Calculations on the (010) surface plane of MoCoNi2Si5 [Imm2, #44] (film thickness 5.7 Å) with r2SCAN+rVV10 yield a near-Fermi-level density of states (DOS, window half-width ≈ 0.2 eV) of 0.370 states/eV per atom.

Calculations on neutral O at an interstitial site (O_i) in WMo8 [I4/mmm, #139] (cell size N_atoms = 27) with GGA-PBEsol yield a near-Fermi-level density of states (DOS, window half-width ≈ 0.4 eV) of 0.654 states/eV per atom.

With GGA-PBEsol, we obtain for Co4NiCu2 [R-3m, #166] a magnetic moment per atom of 0.92 Bohr magnetons per atom.

With HSEsol, we obtain for CuIrCl6 [C2/m, #12] a largest local spin magnetic moment μ_spin of 0.642 Bohr magnetons.

Calculations on an Ir dopant on a Nb site (Ir_Nb) in Ba2LaNbO6 [C2/m, #12] (substitution level 1/4) with optB88-vdW yield a net spin magnetic moment per cell of 2 Bohr magnetons.

With GGA-PBEsol, we obtain for Mg6Tl3InGa6 [C2, #5] a near-Fermi-level density of states (DOS, window half-width ≈ 0.4 eV) of 0.383 states/eV per atom and an excess enthalpy over a mechanical mixture of Immm Mg3In2Ga3 and Immm Mg3Tl2Ga3 of 2.272 meV/atom.

In the lab, undoped SrAl2O4 (P21) shows an optical gap of 6.5 eV (onset of fundamental absorption in VUV spectra). Calculations on a N dopant on an O site (N_O) (site 1 of 3) in SrAl2O4 [Ama2, #40] (N doping level: 3.12%) with AM05 (remark: doubtful) yield a computed width of the largest electronic gap close to EF of 2.950 eV.

Calculations on the (001) surface plane of SnO2 [Pnma, #62] (film thickness 11.3 Å) with HSE yield a mean distance to the closest neighbouring atom of 2.057 angstrom, a slab thickness between the outermost nuclei of 11.04 angstrom and a shortest interatomic distance d_min of 1.946 angstrom.

Calculations on Nb3VS6 [P6322] with r²SCAN yield a near-Fermi-level density of states (DOS, window half-width ≈ 0.4 eV) of 0.121 states/eV per atom, a spin polarization near EF of 74.75 % and a largest local spin magnetic moment μ_spin of 1.916 Bohr magnetons.

Calculations on the (100) surface plane of Ag7In3 [C2/m, #12] (film thickness 7.3 Å) with r²SCAN yield a mean distance to the closest neighbouring atom of 2.907 angstrom, a slab thickness between the outermost nuclei of 6.121 angstrom and a shortest interatomic distance d_min of 2.836 angstrom.

With rVV10, we obtain for a neutral Te vacancy in MnNiSTe [R3m] (28-atom cell) a near-Fermi-level density of states (DOS, window half-width ≈ 0.4 eV) of 0.638 states/eV per atom, a spin polarization near EF of 34.89 %, a net spin magnetic moment per cell of 22.87 Bohr magnetons and a largest local spin magnetic moment μ_spin of 3.610 Bohr magnetons.

Calculations on the (001) surface of Sc2W2C3 [C2/m] (10.3 Å film) with r2SCAN+SOC yield a near-Fermi-level density of states (DOS, window half-width ≈ 0.2 eV) of 0.536 states/eV per atom.

With BEEF-vdW, we obtain for V2MoWO10 [P-4] a magnetic moment per atom of 0.14 Bohr magnetons per atom.

Calculations on In substituting for Mg (site 4 of 4) in Mg2SeTe [Cm] (1 in 16) with r2SCAN+D3(BJ) yield a net spin magnetic moment per cell of 1 Bohr magnetons and a largest local spin magnetic moment μ_spin of 0.253 Bohr magnetons.

Calculations on Ga substituting for Si (4-fold site) in Co3Si7 [Im-3m] (1 in 28) with HSE (remark: doubtful: it includes the strain energy of another functional's geometry) yield a substitutional energy of -0.20 eV.

With GGA-PBEsol, we obtain for Al substituting for Rh in MnRh2S4 [I41/amd] (1 in 8) a substitutional energy of -1.61 eV.

Calculations on the (11-20) surface plane of rhombohedral BaBiO3 (film thickness 12.4 Å) with GGA-PBEsol yield a conduction band minimum below the vacuum level of 4.46 eV.

Calculations on TaNbNi [Fddd, #70] with GGA-PBEsol yield a Debye temperature (elastic) of 333.4 K.

With r²SCAN, we obtain for MnCo3 [I4/mmm, #139] a computed electronic band gap of 0.00 eV.

Calculations on ordered MoGe0.5Si1.5 [P4mm, #99] with LDA yield a near-Fermi-level density of states (DOS, window half-width ≈ 0.4 eV) of 0.154 states/eV per atom.

With LDA, we obtain for Mg5InY8Ga2 [I4mm] (far pair) (remark: doubtful: it includes the strain energy of another functional's geometry) an energy change ΔE on forming the pair from isolated defects of 0.038 eV.

Calculations on the (001) surface plane of YbNiGa [Pnma, #62] (film thickness 14.7 Å) with r²SCAN yield a mean distance to the closest neighbouring atom of 2.567 angstrom, a slab thickness between the outermost nuclei of 13.48 angstrom and a shortest interatomic distance d_min of 2.359 angstrom.

Calculations on a neutral Be monovacancy (V_Be) in BeCdSe2 [I-42d, #122] (cell size N_atoms = 32) with LDA (remark: doubtful) yield a net spin magnetic moment per cell of 0.062 Bohr magnetons.

With WC, we obtain for V4Co4Si3Ge [P-43m, #215] (remark: doubtful: it includes the strain energy of another functional's geometry) a formation energy of -0.57 eV per atom.